Simulation summary

Formula  Symmetry  System  Functional  Remark  Result  experiment
lanthanum dititanate  Fd3̄m, cubic  keeping the La₂Hf₂O₇ lattice  r²SCAN0  -  computed smallest valence-to-conduction band gap at the same k-point 5.090 eV  unstrained La2Ti2O7 (monoclinic perovskite, P21): band gap = 3.8 eV
Cu₆ZnGe  P6̄m2, hexagonal  -1.6% biaxial strain parallel to (0001)  PBEsol  -  electronic density of states near the Fermi level (within about 0.2 eV) 0.290 states/eV per atom; elastic strain energy 6.055 meV/atom; avg. in-plane stress (+ = tension) -5.111 GPa  -
Fe₄O₃F₅  Cmcm, orthorhombic  -  r²SCAN  -  computed lowest unoccupied minus highest occupied band energy on the Brillouin-zone sampling grid (can exceed the band gap, 0 if smaller than 0.1 eV) 0.00 eV  -
vanadium carbide  Fm3̄m, cubic  keeping the NbC lattice  r²SCAN  -  spin polarisation of the electronic states near the Fermi level 50.44 %; highest spin moment of any atom 0.745 μ_B  -
FeCo2CSn  P4/mmm  +1.5% biaxial strain in the (001) plane  PET-OMat-S (machine-learned potential)  -  elastic strain energy 5.923 meV/atom; avg. in-plane stress (+ = tension) 5.446 GPa  -
SnPb3Se4  Cmmm  +1.5% biaxial strain in the (001) plane  CHGNet 0.3.0 (machine-learned potential)  -  atomic volume 29.6 Å^3/atom  -
ordered W₀.₇₅Mo₀.₂₅O₃  P4, tetragonal  -  PBE  without LO-TO splitting  highest phonon wavenumber at q = 0 (without LO–TO splitting) 1031 cm⁻¹  -
ordered Hf₀.₅Zr₀.₅Se₂  P4̄m2, tetragonal  -  PET-OMAD-S (machine-learned potential)  -  lowest optical phonon frequency at Γ (imaginary shown as negative) -49.28 cm⁻¹  -
Li2Pd3SO8  R-3m  -  r²SCAN  -  computed band-gap energy 0.00 eV  -
lanthanum aluminate  Imma, orthorhombic  at 3 GPa  PET-OMAD-S+D3(BJ) (machine-learned potential)  -  atomic volume 10.6 Å^3/atom  LaAlO3 (Pm-3m) at ambient pressure: volume = 11.08 Å³/atom (diffraction)
Co₉PtNi₂  P4/mmm, tetragonal  +4.5% biaxial strain parallel to (001)  PET-OMat-S (machine-learned potential)  -  atomic volume 11.6 Å^3/atom  -
lithium manganese(III) oxide  R3m, rhombohedral  -  PBE  not the ground state  electronic density of states near the Fermi level (within about 0.2 eV) 0.691 states/eV per atom; ⟨vF⟩ 1.415 10⁵ m/s; spin polarisation of the electronic states near the Fermi level 81.30 %; highest spin moment of any atom 3.665 μ_B  LiMnO2 (Pmmn): ordered moment = 3.69 μB (for Mn, 11 K, neutron powder diffraction)